Computed values

ordered W0.8Mo0.2 (space group R-3m, No. 166), +2% biaxial strain in the (0001) plane by GGA-PBEsol => DOS within ~0.2 eV of EF 0.468 states/eV per atom, E(ε) − E(0) 20.07 meV/atom, average in-plane normal stress (+ tensile, − compressive) 10.10 GPa
SiO2 (space group P6222), -1.2% biaxial strain in the (0001) plane by non-SCC DFTB (tight binding) => E(ε) − E(0) 1.616 meV/atom, average in-plane normal stress (+ tensile, − compressive) -1.653 GPa
ScAu2 (space group Fd-3m) by LDA (remark: without LO-TO splitting) => highest optical phonon frequency at Γ 268 cm⁻¹
CuAu-type In0.5Ga0.5As by RPBE => cell volume per atom 27.5 Å3/atom
Cd4SiS6 (space group Cc, No. 9) by GGA-PBE => effective mass of electrons 0.19 m_e
InTe (space group R3m) by LDA (remark: without LO-TO splitting) => highest optical phonon frequency at Γ 205 cm⁻¹
ZnAl2ZrN4 (space group Pm), at 6 GPa by GGA-PBEsol => a 5.249 angstrom, b lattice parameter 3.246 angstrom, unit-cell parameter c 5.427 angstrom, mass density 4.787 g/cm³, mean nearest-neighbor separation 1.905 angstrom, minimum distance from Zn to its nearest neighbors 1.984 angstrom
ScB2N3 (space group Amm2, No. 38) by rVV10 => mass density 2.898 g/cm³, mean nearest-neighbor separation 1.551 angstrom, a 5.880 angstrom, b lattice parameter 2.681 angstrom, unit-cell parameter c 15.78 angstrom, mean distance between the scandium site and the 3 closest atoms 2.009 angstrom
TiTaNbAl9 (space group Fmm2), +4.5% shear strain between [001] and [010] by GGA-PBE => DOS within ~0.4 eV of EF 0.275 states/eV per atom, E(ε) − E(0) 10.10 meV/atom, tangential stress 4.529 GPa
Cd3HgS3Se (space group P3m1, No. 156) by LDA => calculated Eg^dir 0.150 eV
Mo4S3Se5 (space group P3m1), +1.6% biaxial strain in the (0001) plane by PBE+D3(BJ) => calculated Eg^dir 0.942 eV
ZrSi5C6 (space group P3m1) by PET-OMAD-S (machine-learned potential) (remark: without LO-TO splitting) => highest optical phonon frequency at Γ 882 cm⁻¹
W3MoSe2Te6 (space group Pm) by optB88-vdW => DOS within ~0.4 eV of EF 0.286 states/eV per atom
SnSiGe2 (space group P3m1), -1.5% uniaxial strain along [11-20] by LDA+SOC => DOS within ~0.2 eV of EF 0.070 states/eV per atom
BaSr2Zr3O9 (space group P-3m1) by GGA-PBE => harmonic average of the effective mass of holes over crystal directions 1.272 m_e
WAl4 (space group Cm, No. 8), +1% biaxial strain in the (010) plane, other dimensions held by PET-OMat-S (machine-learned potential) => E(ε) − E(0) 2.814 meV/atom, average in-plane normal stress (+ tensile, − compressive) 2.746 GPa
2H-metallic silver by GGA-PBE => cell volume per atom 17.8 Å3/atom [experimental value: volume 17.81 Å³/atom (diffraction)]
Ni5CuSn6 (space group P-3m1, No. 164) by GGA-PBE => DOS within ~0.4 eV of EF 0.506 states/eV per atom
CdSeMoO6, sheet, -3% biaxial strain in its plane by rSCAN (remark: doubtful) => harmonic average of the effective mass of holes over crystal directions 3.532 m_e
OsRh3B8 (space group Amm2, No. 38), -1.6% biaxial strain in the (001) plane by LDA => DOS within ~0.4 eV of EF 0.417 states/eV per atom, E(ε) − E(0) 8.770 meV/atom, average in-plane normal stress (+ tensile, − compressive) -10.19 GPa
Ag3Sb (space group Pm-3m, No. 221) by revTPSS => DOS within ~0.2 eV of EF 0.285 states/eV per atom
EuNaInHg (space group P4/nmm, No. 129) by r²SCAN => heat of formation -0.41 eV/atom
S (space group Pbam), +2% uniaxial strain along [001] by LDA => DOS within ~0.2 eV of EF 0.484 states/eV per atom, avg. Fermi velocity vF 7.870 10⁵ m/s, uniaxial stress σ (positive in tension) 4.090 GPa
La2Sc2InN5 (space group C2/m, No. 12) by LDA (remark: doubtful: the gap is so narrow that the bands may be inverted) => effective mass of electrons 0.32 m_e
InGaO3 (space group Cm, No. 8), -3% uniaxial strain along [010] by GGA-PBEsol => longest Ga bond length in the first coordination shell 2.123 angstrom, mean lateral strain ε_lat 0.805 %
InGa5As6 (space group P3m1), -2% uniaxial strain along [0001] by GGA-PBEsol => minimum optical phonon frequency ω_min at the Γ point (imaginary modes negative) 32.38 cm⁻¹
CoNiGeSi (space group Pmm2), +0.8% uniaxial strain along [001] by PET-OMat-S (machine-learned potential) (remark: doubtful: it relaxed to a cell whose proportions differ from the given one's by over 8%) => E(ε) − E(0) 0.495 meV/atom, uniaxial stress σ (positive in tension) 1.814 GPa
SnCuO2, sheet, +2.4% uniaxial strain in its plane, at right angles to a shortest lattice vector, other dimensions held by PBE+D3(BJ) (remark: doubtful) => DOS within ~0.2 eV of EF 0.242 states/eV per atom, E(ε) − E(0) 4.719 meV/atom
distrontium iridium tetroxide (space group I4/mmm, No. 139), at 3 GPa by GGA-PBE => a 3.930 angstrom, unit-cell parameter c 12.65 angstrom, mass density 7.334 g/cm³, mean nearest-neighbor separation 2.121 angstrom, minimum distance from Ir to its nearest neighbors 1.965 angstrom, longest Ir bond length in the first coordination shell 2.070 angstrom [experimental value: Sr2IrO4 (K2MgF4 type, I4/mmm) at ambient pressure: a = 3.89, c = 12.92 Å]
CsCl-type caesium auride by PBEsol0 => calculated VBM–CBM gap 1.82 eV [experimental value: optical gap 2.5 eV (strong excitonic absorption threshold, weaker absorption at lower energies, optical absorption)]
hexagonal trisodium bismuthide (space group P6_3/mmc, No. 194) by optB86b-vdW => minimum optical phonon frequency ω_min at the Γ point (imaginary modes negative) 34.20 cm⁻¹
BaGaGeH (space group P3m1, No. 156), on the lattice of SrGaGeH by GGA-PBEsol => GH 48.82 GPa, E_VRH 119.7 GPa, second-order elastic constant C11 172.1 GPa, second-order elastic constant C12 46.13 GPa, second-order elastic constant C13 46.86 GPa, second-order elastic constant C33 77.72 GPa